Computed values

| crystal | symmetry | method | remark | result | experimental value |
|---|---|---|---|---|---|
| τ-manganese aluminum | - | r2SCAN meta-GGA | - | unscreened Drude ħω_p 4.12 eV; minimum Drude plasma frequency over polarization directions 3.29 eV; lowest plasmon frequency 17.49 eV; plasmonic figure of merit −ε′/ε″ at 633 nm 0.02; solar absorptance at zero transmittance 44 %; visible light transmittance of a 10 nm film 28 % | - |
| LaY₃Sc intermetallic | C2/c | r2SCAN meta-GGA | - | occupation n_5d per La atom 2.5; centroid of the occupied La 5d PDOS (EF = 0) -0.96 eV; occupation n_4f per La atom 0.1; centroid of the occupied La 4f PDOS (EF = 0) -0.57 eV; occupation n_4d per Y atom 2.0; centroid of the occupied Y 4d PDOS (EF = 0) -0.90 eV | - |
| CaMg2Ag3 | P4/mmm | r2SCAN meta-GGA | - | shear modulus μ 22.0 GPa; Young's modulus 58.4 GPa; Poisson ratio 0.33; density 5.61 g/cm³; bulk modulus 56.6 GPa; elastic anisotropy index Aᵁ 2.9 | - |
| palladium sulfide Pd₂S₃ | Cmcm | r2SCAN+rVV10 | - | occupation n_4d per Pd atom 8.9; normalized first moment of the occupied Pd 4d projected density of states about the VBM -3.39 eV; occupation n_3p per S atom 4.3; normalized first moment of the occupied S 3p projected density of states about the VBM -4.38 eV | - |
| copper magnesium aluminum oxide CuMg₁₄AlO₁₆ | Pmmm | r2SCAN meta-GGA | - | electron effective mass 0.39 m₀ | - |
| Ce3CuSnS7 | P63 | r2SCAN meta-GGA | - | local magnetic moment on Ce 0.99 Bohr magnetons | - |
| AgNTe₂ | Cmmm | r2SCAN+rVV10 | - | R at λ = 450 nm 44 %; R at λ = 550 nm 57 %; R at λ = 633 nm 57 %; R at λ = 650 nm 57 % | - |
| Na8OBr3Cl3 | R-3m | r2SCAN+rVV10 | - | Bader partial charge averaged over Na sites 0.87 e; Bader partial charge averaged over O sites -1.62 e; Bader partial charge averaged over Br sites -0.87 e; Bader partial charge averaged over Cl sites -0.89 e | - |
| strontium lanthanum germanide SrLa₂Ge₆ | P6/mmm | r2SCAN meta-GGA | - | real relative permittivity (n² − k²) at 633 nm -9.4; Im(ε) at 633 nm 20 | - |
| yttrium tungsten chromium carbide Y₂WCrC₃ | Cm | r2SCAN meta-GGA | - | orbital-resolved DOS at EF for Y 4d (eV⁻¹ per Y atom) 0.39; orbital-resolved DOS at EF for W 5d (eV⁻¹ per W atom) 0.55; orbital-resolved DOS at EF for Cr 3d (eV⁻¹ per Cr atom) 1.13; orbital-resolved DOS at EF for C 2p (eV⁻¹ per C atom) 0.12 | - |
| yttrium rhodium gold carbide Y₂RhAuC | P4/mmm | r2SCAN meta-GGA | - | volume-normalised absorption cross-section of a small spherical particle in water over 400–700 nm 19 μm²/μm³; volume-normalised absorption cross-section of a small spherical particle in water over 700–1350 nm 7.5 μm²/μm³ | - |
| HgScNpO6 | P312 | r2SCAN meta-GGA | - | E_above_hull 104 meV atom⁻¹; cohesion energy 5.28 eV/atom; density 7.68 g/cm³; formation energy E_f calculated with spin–orbit coupling (SOC) -2.440 eV/atom | - |
| strontium bismuth iridium oxide Sr₂BiIrO₆ | R3̄ | HSE06 hybrid DFT | - | calculated minimum direct band gap 1.34 eV | - |
| lanthanum tantalum nitride La₅TaN₆ | C2/m | r2SCAN meta-GGA | - | compression modulus 147 GPa | - |
| SrPd₂InSn intermetallic | P4/nmm | r2SCAN meta-GGA | - | avg. Bader vol. (Sr) 19.8 Å³; avg. Bader vol. (Pd) 24.8 Å³; avg. Bader vol. (In) 23.3 Å³; avg. Bader vol. (Sn) 24.0 Å³ | - |
| lanthanum americium nitride LaAm₃N₄ | Cmmm | r2SCAN meta-GGA | - | real relative permittivity (n² − k²) at 633 nm 5.4; Im(ε) at 633 nm 6.3 | - |
| Y₅Zr intermetallic | Cmmm | r2SCAN meta-GGA | - | mean atomic volume 31.2 Å^3/atom | - |
| CsGe₂SbCl₈ | P1̄ | r2SCAN+rVV10 | - | avg. Bader vol. (Cs) 37.5 Å³; avg. Bader vol. (Ge) 20.8 Å³; avg. Bader vol. (Sb) 18.6 Å³; avg. Bader vol. (Cl) 31.6 Å³ | - |
| RhLaGeO | P4/nmm | r2SCAN meta-GGA | - | free-carrier plasma frequency 2.57 eV; Fermi velocity vF (rms) 4.35 ×10⁵ m/s; ρλ 36.4 ×10⁻¹⁶ Ω m²; minimum plasma frequency 0.96 eV; maximum Drude plasma frequency 3.08 eV; electrical resistivity times electron mean free path (ρ·λ) for transport along the best axis 26.9 ×10⁻¹⁶ Ω m² | - |
| lithium neptunium bromide LiNpBr₅ | C2/c | r2SCAN+rVV10 | - | net magnetic moment μ 0.00 Bohr magnetons per atom | - |
| sodium silver uranium selenide Na₂AgU₂Se₆ | C2/m | r2SCAN+rVV10 shifted to the HSE06 gap | - | RI at 589 nm (6° from the c axis) 2.70; refractive index for 589 nm light polarised parallel to the b-axis 2.79; 589 nm index of refraction with vibration direction approximately normal to (100) 2.80 | - |
| CaNiZnGe2 | I-4m2 | r2SCAN meta-GGA | - | orbital-resolved DOS at EF for Ca 3d (eV⁻¹ per Ca atom) 0.27; orbital-resolved DOS at EF for Ni 3d (eV⁻¹ per Ni atom) 0.72; orbital-resolved DOS at EF for Zn 3d (eV⁻¹ per Zn atom) 0.018; orbital-resolved DOS at EF for Ge 4s (eV⁻¹ per Ge atom) 0.035; orbital-resolved DOS at EF for Ge 4p (eV⁻¹ per Ge atom) 0.37 | - |
| Sc₆FeCo intermetallic | I4/mmm | r2SCAN meta-GGA | - | R at λ = 450 nm 49 %; R at λ = 550 nm 46 %; R at λ = 633 nm 46 %; R at λ = 650 nm 48 % | - |
| rubidium potassium lanthanum fluoride RbK₂LaF₆ | R3 | HSE06 hybrid DFT | - | calculated minimum direct band gap 8.19 eV; calculated band gap in the presence of spin-orbit coupling 8.08 eV | - |
| Zr₄RhCu intermetallic | I422 | r2SCAN meta-GGA | metallic, and in good metals electrons carry most of the heat | Pugh's ductility index (B/G) 5.34; longitudinal wave speed cL 4.56 km/s; transverse wave speed cT 1.76 km/s; mean acoustic wave velocity 2.00 km/s; TD 222 K; minimum lattice thermal conductivity 0.62 W/m-K | - |
| CeBr₃Cl | C2/m | r2SCAN+rVV10 | - | E_above_hull 39 meV atom⁻¹; cohesion energy 3.89 eV/atom; density 4.23 g/cm³ | - |
| Sc₅Ru₃ intermetallic | P6₃/mcm | r2SCAN meta-GGA | - | average interband ε₂ between 800 and 2500 nm 38 | - |
| SmKGeSe₄ | P2₁ | r2SCAN+rVV10 | - | Ge quadrupolar coupling magnitude 10.2 MHz; highest nuclear quadrupole resonance frequency of germanium 1.60 MHz | - |
| PTO | P2₁/m | r2SCAN+rVV10 | - | Pugh's ductility index (B/G) 2.02; longitudinal wave speed cL 3.73 km/s; transverse wave speed cT 2.04 km/s; mean acoustic wave velocity 2.27 km/s; TD 282 K; minimum lattice thermal conductivity 0.75 W/m-K | PbTiO3 (P4mm): Debye temperature 337 K (polycrystal, calorimetric, specific heat) |
| titanium aluminum antimonide Ti₆AlSb | Amm2 | r2SCAN meta-GGA | - | free-carrier plasma frequency 1.45 eV; Fermi velocity vF (rms) 1.72 ×10⁵ m/s; ρλ 43.6 ×10⁻¹⁶ Ω m²; minimum plasma frequency 1.14 eV; maximum Drude plasma frequency 1.61 eV; electrical resistivity times electron mean free path (ρ·λ) for transport along the best axis 37.4 ×10⁻¹⁶ Ω m² | - |
| strontium gallium telluride SrGa₄Te₇ | Pmn2₁ | r2SCAN+rVV10 | - | avg. Bader vol. (Sr) 25.2 Å³; avg. Bader vol. (Ga) 17.6 Å³; avg. Bader vol. (Te) 43.3 Å³ | - |
| strontium silver fluoride SrAgF₄ | I4₁/a | r2SCAN meta-GGA | - | effective hole mass parallel to the ab plane 13 m₀ | - |